Calculated properties

Task: estimate the PET-MAD-S 1.6 (machine-learned potential) result for CuInAsCl (I212121) (+1.2% biaxial strain in the (001) plane).
Answer: volume per atom 24.6 Å³/atom

Q: What does PET-OMAD-S (machine-learned potential) give for rocksalt TiN ((001) biaxial strain, ε = -3%)?
A: The volume per atom is 8.8 Å³/atom.
Measurements on unstrained TiN (Fm-3m) find a volume of 9.51 Å³/atom (diffraction).

Q: What does r2SCAN give for rocksalt LaTe (Fm-3m, No. 225)?
A: The volume per atom is 34.2 Å³/atom.
As measured, it has a volume of 33.22 Å³/atom (diffraction).

Q: What does PET-MAD-S 1.6 (machine-learned potential) give for Li2TaNbO6 (R3)?
A: The volume per atom is 10.5 Å³/atom.

Q: What does PBE give for ZrMnSn2 (Pmm2, No. 25) (alternating spin-up and spin-down (100) planes)?
A: The volume per atom is 22.0 Å³/atom.

Task: estimate the PET-OMat-S (machine-learned potential) result for zincblende MnN.
Answer: volume per atom 10.0 Å³/atom

Q: What does PBE give for MgGeNBi (P3m1, No. 156)?
A: The volume per atom is 22.4 Å³/atom.

Q: What does r2SCAN give for Ni (Fm-3m, No. 225)?
A: The volume per atom is 10.5 Å³/atom.
As measured, it has a volume of 10.94 Å³/atom (diffraction).

Task: estimate the PBE result for Sc2In3AlN6 (Pmmm).
Answer: volume per atom 11.8 Å³/atom

Task: estimate the rVV10 result for Sn4Ge4Te9S3 (P1) (-4.5% uniaxial strain along [100]).
Answer: volume per atom 32.0 Å³/atom

Task: estimate the r2SCAN result for LaCu2 (P6/mmm, No. 191).
Answer: volume per atom 20.6 Å³/atom
Experimentally, it has a volume of 20.76 Å³/atom (diffraction).

Task: estimate the PBE result for GeO2 (C222_1, No. 20).
Answer: volume per atom 17.0 Å³/atom
Experiment gives GeO2 (P42/mnm) a volume of 9.20 Å³/atom (diffraction).

Task: estimate the SevenNet-0 (machine-learned potential) result for CuAu-I ordered InGaAs2 (P-4m2).
Answer: volume per atom 26.7 Å³/atom

Task: estimate the PET-MAD-S 1.6 (machine-learned potential) result for Ta2O5 (I4/mmm, No. 139).
Answer: volume per atom 18.7 Å³/atom
Experimentally, Ta2O5 (Pmmm) has a volume of 12.73 Å³/atom (diffraction).

Task: estimate the PBE result for ZrTi3O8 (P2, No. 3) (P = 15 GPa).
Answer: volume per atom 9.8 Å³/atom

Task: estimate the PBEsol result for alpha-Ta.
Answer: volume per atom 17.6 Å³/atom
Measurements on Ta (Im-3m) find a volume of 18.01 Å³/atom (diffraction).